First-principles data

At the PET-OMAD-S (machine-learned potential) level, GeSi9C2 in #6 shows a Hill shear modulus of 66.84 GPa and an E_Hill of 166.2 GPa. According to HSE06@PBE, WMoTe4 in #187 has a theoretical min. direct gap of 1.466 eV. At the LAK level, ZrTi3Si8 in #38 ([010] axis strained by +1.6%, remaining dimensions unchanged) shows a D(E) averaged from about 0.4 eV below to about 0.4 eV above EF of 0.268 states/eV per atom. At the GGA-PBEsol level, TiYAl2O6 in #155 shows a density of 4.923 g/cm3, an average nearest-neighbour interatomic distance of 1.921 Å, a unit-cell parameter a of 5.158 Å, a c-axis length of 12.59 Å and a ⟨d⟩ from the Ti site to its 3 NNs of 2.009 Å. At the GGA-PBE level, YPtBi in F-43m (+2% uniaxial strain along [111]) (remark: without LO-TO splitting) shows a top zone-centre optical mode of 153 cm^-1. At the GGA-PBEsol level, HfTiSiGe in #6 (ε_biax = -2% in the (001) plane) shows a D(E) averaged from about 0.2 eV below to about 0.2 eV above EF of 0.347 states/eV per atom and an avg. in-plane stress (+ = tension) of -5.272 GPa. According to EAM (force field), MgPb3 in #221 has a Hill shear modulus of 12.72 GPa, an E_Hill of 34.99 GPa, an elastic stiffness constant C11 of 55.27 GPa, an elastic stiffness constant C12 of 42.38 GPa and an elastic stiffness constant C44 of 20.00 GPa. According to GGA-PBEsol, WMo2 in #164 (uniaxially strained by +1.5% along [0001]) has a D(E) averaged from about 0.2 eV below to about 0.2 eV above EF of 0.561 states/eV per atom, a mean Fermi speed of 7.526 10⁵ m/s, a ΔE vs. the undeformed cell of 3.524 meV atom⁻¹ and a uniaxial stress (tension positive) of 4.614 GPa. At the GGA-PBE level, Co3Sn2S2 in #166 (AFM, alternating (0001) planes) shows a total magnetic moment per atom of 0.00 μ_B/atom. Experiment gives Co3Sn2S2 (R-3m) a saturation moment per atom of 0.1314 μB (single crystal, magnetisation). According to MACE-MPA-0 (machine-learned potential), ZrN in P63/mmc has a mean atomic volume of 12.3 Å^3/atom. Experimentally, ZrN (Fm-3m) has a volume of 11.99 Å³/atom (diffraction). At the r2SCAN meta-GGA level, Hf2ZrSnSe8 in #121 shows a mean atomic volume of 24.2 Å^3/atom. According to GGA-PBEsol, In2Al2As3Bi in R3m has a D(E) averaged from about 0.2 eV below to about 0.2 eV above EF of 0.116 states/eV per atom. According to GGA-PBE, HfZrO4 in P-4m2 (+1.6% biaxial strain in the (001) plane) has a ΔE vs. the undeformed cell of 9.838 meV atom⁻¹ and an avg. in-plane stress (+ = tension) of 8.524 GPa. According to GGA-PBE, CrCoCuGa in #99 (pressure: 12 GPa) has a total magnetic moment per atom of 0.00 μ_B/atom. At the revPBE+D3(BJ)-ATM level, rock salt LaSb (ε_biax = +1.5% in the (001) plane) (remark: without LO-TO splitting) shows a top zone-centre optical mode of 134 cm^-1. At the DFT-LDA level, Al4P3As in #38 shows a speed of sound (longitudinal, polycrystalline) of 7.277 km/s, a transverse acoustic velocity vT in polycrystalline form of 4.053 km/s and a ΘD (elastic) of 489.3 K.